Calculated properties

TiW$_{3}$ (C2/m), +1% [010] uniaxial strain by EAM (force field) => V/N 16.3 Å^3/atom
HfZrNbN$_{3}$ (Imm2) by SevenNet-0 (machine-learned potential) (remark: without LO-TO splitting) => ω$_{max}$(Γ) 468 1/cm
tetragonal sodium borohydride (P4$_{2}$/nmc), initial space group P42/nmc by GGA-PBEsol => static dielectric constant ε$_{0}$ 6.6
Ba$_{2}$V$_{2}$AgO$_{6}$ (I4/mmm) by r²SCAN => total magnetic moment per atom 0.00 μ_B/atom
SnGeTe$_{2}$ (Cm) by GGA-PBE (remark: without LO-TO splitting) => ω$_{max}$(Γ) 146 1/cm
Sr$_{2}$OSe (R-3m), constrained to the Sr$_{2}$OTe lattice by GGA-PBE => ε$_{∞}$ (isotropic average) 4.784
zincblende cadmium selenide (F-43m), +1% strain along the [110] axis, no transverse cell relaxation by LDA => mean distance to the closest neighbouring atom 2.613 Å, shortest bond length from Se to its first coordination sphere 2.613 Å, maximum distance from Se to its first-shell neighbors 2.615 Å
PbCdTe$_{2}$ (P3m1), under 2 GPa by HSE => theoretical band gap E$_{g}$ 0.78 eV
cuprite cuprous oxide, +1.5% [001] uniaxial strain by MACE-MPA-0+D3(BJ) (machine-learned potential) => V/N 12.8 Å^3/atom [measured: unstrained Cu2O (Pn-3m): volume 12.96 Å³/atom (diffraction)]
SnHf$_{3}$O$_{4}$H$_{6}$ (Fm-3m), under 12 GPa by GGA-PBEsol => length of lattice vector a 10.21 Å, density 9.047 g/cm3, mean distance to the closest neighbouring atom 2.020 Å, Sn-site bond length averaged over the 4 nearest neighbours 2.255 Å
La3Al3N2O6 (Cm), -3% uniaxial strain along [010] by MACE-MPA-0 (machine-learned potential) => V/N 15.2 Å^3/atom
V$_{2}$S$_{3}$Se, sheet by GGA-PBE => near-Fermi-level density of states (DOS, window half-width ≈ 0.2 eV) 0.708 states/eV per atom, spin polarization ratio near the Fermi energy -3.53 %, maximum spin magnetic moment on a single atom 0.256 Bohr magnetons
BaYCuCoO$_{5}$ (P4mm), +3% strain along the [100] axis, no transverse cell relaxation by GGA-PBEsol (remark: doubtful: a control may not isolate what it is meant to, or may not be quite as described) => near-Fermi-level density of states (DOS, window half-width ≈ 0.2 eV) 0.454 states/eV per atom, spin polarization ratio near the Fermi energy -36.54 %, maximum spin magnetic moment on a single atom 0.315 Bohr magnetons, energy difference ΔE with respect to the unstrained lattice 12.01 meV atom⁻¹, longitudinal stress in uniaxial tension (+) or compression (−) 7.883 GPa
SnGe$_{2}$ (P3m1) by GFN1-xTB (tight binding) => elastic constant C$_{44}$ 22.74 GPa
SrSnO$_{2}$ (P2$_{1}$/m), [001]–[010] shear strain: +2.25% by HSE => theoretical min. direct gap 2.780 eV
VTaSe$_{4}$ (P-6m2), FM ordering by GGA-PBE => total magnetic moment per atom 0.17 μ_B/atom
TiCrCSi (R3m) by PET-OMat-S (machine-learned potential) => K$_{0}$ 161 GPa
Na$_{4}$RuIrO$_{6}$ (C2), +0.5% [100] uniaxial strain by HSE06@PBE => maximum spin magnetic moment on a single atom 1.523 Bohr magnetons
InAlO$_{3}$ (Cm), ε$_{biax}$ = -3% in the (001) plane by revPBE+D3 => V/N 10.8 Å^3/atom
cadmium bromide, sheet by GGA-PBEsol => theoretical min. direct gap 3.322 eV
PbSc$_{2}$ZrO$_{6}$ (R32), under 16 GPa by GGA-PBEsol => theoretical min. direct gap 2.033 eV
ScTe (P63/mmc), +1.5% uniaxial strain along [11-20] by r²SCAN => V/N 25.6 Å^3/atom [measured: unstrained ScTe (P63/mmc): volume 24.71 Å³/atom (293 K, diffraction)]
CoIr$_{2}$NiSi$_{4}$ (Pm) by GGA-PBE => near-Fermi-level density of states (DOS, window half-width ≈ 0.2 eV) 0.303 states/eV per atom
ScVGaAs (Pmn2$_{1}$) by GGA-PBEsol => V/N 16.1 Å^3/atom
InB$_{2}$N$_{3}$ (Fmm2) by rVV10 => CBM effective mass 0.76 mₑ
silver aluminate (P3m1) by PBE+D3(BJ) (remark: doubtful: it includes the strain energy of another functional's geometry) => formation energy from the elements -1.56 eV atom⁻¹
wurtzite AlSb (P63mc), started as Cmc21 by r²SCAN => V/N 29.5 Å^3/atom [measured: AlSb (F-43m): volume 28.86 Å³/atom (diffraction)]
TaW$_{6}$Mo (P2/m), ε$_{biax}$ = -1% in the (001) plane by GGA-PBEsol => maximum distance from Ta to its first-shell neighbors 2.799 Å, (001) out-of-plane strain 0.969 %
TaW$_{3}$Te$_{8}$ (Imm2) by r2SCAN+rVV10 (remark: doubtful) => near-Fermi-level density of states (DOS, window half-width ≈ 0.4 eV) 0.268 states/eV per atom
TiNbAlC (P-3m1), +0.75% biaxial strain in the (0001) plane by GGA-PBE => (0001) out-of-plane strain -0.438 %
ZrTi$_{3}$N$_{4}$ (Cmmm), +3% [100] uniaxial strain by r²SCAN => maximum distance from Zr to its first-shell neighbors 2.267 Å, average transverse strain -0.681 %
Nb$_{3}$MoRu$_{5}$Co$_{3}$ (Pmm2), +1% [001] uniaxial strain by GGA-PBE => V/N 14.1 Å^3/atom